DFT results

Within mBJ, Sr$_2$CoNbO$_6$ in Fm-3m (remark: doubtful) is found to have a hole mass (harmonic mean over directions) of 4.141 m_e.
Within r2SCAN meta-GGA, RuAuF$_6$ in R-3m (remark: doubtful) is found to have a hole mass (harmonic mean over directions) of 3.667 m_e.
Within r2SCAN meta-GGA, KCaSbCl6 in P312 (remark: doubtful: two programs disagree under PBEsol) is found to have a hole mass (harmonic mean over directions) of 5.030 m_e.
Mo$_2$Se$_3$Te in R3m was studied in MN15-L, where its hole mass (harmonic mean over directions) equals 1.192 m_e.
Within N12, Cu$_2$CdTiTe$_4$ in I-42m is found to have a hole mass (harmonic mean over directions) of 1.036 m_e.
IrSbP in P21/c (-0.8% biaxial strain in the (001) plane) was studied in TASK (remark: doubtful), where its hole mass (harmonic mean over directions) equals 0.373 m_e.
Within mBEEF, TlInCl$_6$ in C2 (under biaxial strain of -3.6% in the (001) plane, other dimensions fixed) (remark: doubtful) is found to have a hole mass (harmonic mean over directions) of 2.437 m_e.
Within DFT-LDA, RbKNaSb in P-6m2 is found to have a hole mass (harmonic mean over directions) of 0.661 m_e and an energy relative to the P-3m1 structure of 4.02 meV/atom.
Within WC, Ba$_3$La$_3$InO$_9$ in R3 (remark: doubtful) is found to have a hole mass (harmonic mean over directions) of 2.237 m_e.
Rb2UO4 in Cmmm was studied in r2SCAN+D4, where its hole mass (harmonic mean over directions) equals 3.176 m_e.
Within HLE17, Ba$_2$AgSbO$_6$ in I4/m (uniaxial strain ε = -1.2% along [001]) is found to have a hole mass (harmonic mean over directions) of 2.227 m_e.
Within DFT (PBEsol), Sr$_2$Bi$_2$O$_2$Se$_3$ in C2/m is found to have a hole mass (harmonic mean over directions) of 0.392 m_e.
Within r2SCAN meta-GGA, GaAl$_6$NAs$_6$ in Cm (uniaxial strain ε = +2.4% along [100]) is found to have a hole mass (harmonic mean over directions) of 0.358 m_e, an energy relative to the unstrained cell of 3.209 meV/atom and a uniaxial stress, positive in tension of 2.138 GPa.
potassium hexafluorotantalate in R-3m was studied in OFR2 (remark: doubtful), where its hole mass (harmonic mean over directions) equals 5.599 m_e.
CF4 in Cmc21 (at 2 GPa) was studied in r2SCAN+D3(BJ) (remark: doubtful), where its hole mass (harmonic mean over directions) equals 5.598 m_e.
Within GLLB-SC, PbCdSe$_2$ in P6$_3$mc (uniaxial strain ε = -1.5% along [11-20]) is found to have a hole mass (harmonic mean over directions) of 1.286 m_e.
In$_2$Al$_2$BP$_5$ in Cm was studied in DFT (PBEsol), where its hole mass (harmonic mean over directions) equals 0.242 m_e.
YBiO4 in I41/amd (-0.8% biaxial strain in the (001) plane) was studied in DFT (PBEsol) (remark: doubtful), where its hole mass (harmonic mean over directions) equals 1.125 m_e.
Within DFT-LDA, C$_{10}$H$_6$O$_6$ in C2/c (at a pressure of 6 GPa) is found to have a hole mass (harmonic mean over directions) of 1.524 m_e.
Within r2SCAN meta-GGA, In$_2$Al$_3$P$_5$ in R3m ((10-10)-plane biaxial strain: +1.5%) is found to have a hole mass (harmonic mean over directions) of 0.335 m_e, an energy relative to the unstrained cell of 4.936 meV/atom and a mean in-plane stress, positive in tension of 2.324 GPa.
Mo$_3$WS$_{12}$ in Cm was studied in r2SCAN+rVV10, where its hole mass (harmonic mean over directions) equals 0.791 m_e and its median energy of the optical transitions equals 3.247 eV.
Within HSE12, PNO2F6 in C2/m (remark: doubtful) is found to have a hole mass (harmonic mean over directions) of 9.149 m_e.
Within DFT-LDA, C$_6$H$_4$ClNO$_2$ in P-1 (at a pressure of 1.5 GPa) is found to have a hole mass (harmonic mean over directions) of 1.969 m_e.
Within DFT-LDA, GaAl$_3$N$_4$ in P-43m is found to have a hole mass (harmonic mean over directions) of 0.986 m_e.
wurtzite zinc telluride in P6$_3$mc was studied in DFT (PBEsol), where its hole mass (harmonic mean over directions) equals 0.225 m_e, its shear modulus (Hill average) equals 23.71 GPa, its Young's modulus (Hill average) equals 61.49 GPa, its elastic constant C11 equals 84.59 GPa and its elastic constant C12 equals 37.65 GPa. When ZnTe (F-43m) is measured, the hole mass is 0.6 m_e (300 K), the shear modulus is 23.4 GPa and the Young's modulus is 61 GPa (literature aggregate value).
B$_2$SbAs in Cm (uniaxial strain ε = +2% along [100]) was studied in r2SCAN meta-GGA, where its hole mass (harmonic mean over directions) equals 0.274 m_e, its energy relative to the unstrained cell equals 4.845 meV/atom and its uniaxial stress, positive in tension equals 4.884 GPa.
Within r2SCAN meta-GGA, KHF2 in P63/mmc (remark: doubtful) is found to have a hole mass (harmonic mean over directions) of 5.646 m_e.
Within DFT (PBEsol), Sr$_3$Hf$_2$S$_7$ in I4/mmm is found to have a hole mass (harmonic mean over directions) of 0.691 m_e.
Within HSE06+D3, C$_{14}$H$_{12}$Cl$_6$Si$_2$ in P-1 (under biaxial strain of +1.5% in the (001) plane, other dimensions fixed) (remark: doubtful) is found to have a hole mass (harmonic mean over directions) of 4.690 m_e.
Within rev-vdW-DF2, Ge3Cl2Br4 in P-3m1 (remark: doubtful) is found to have a hole mass (harmonic mean over directions) of 3.605 m_e.
Within GLLB-SC, K2NiF4-type dicalcium silicate in I4/mmm is found to have a hole mass (harmonic mean over directions) of 1.378 m_e.
triclinic WO3 in P-1 was studied in r2SCAN meta-GGA, where its hole mass (harmonic mean over directions) equals 2.021 m_e.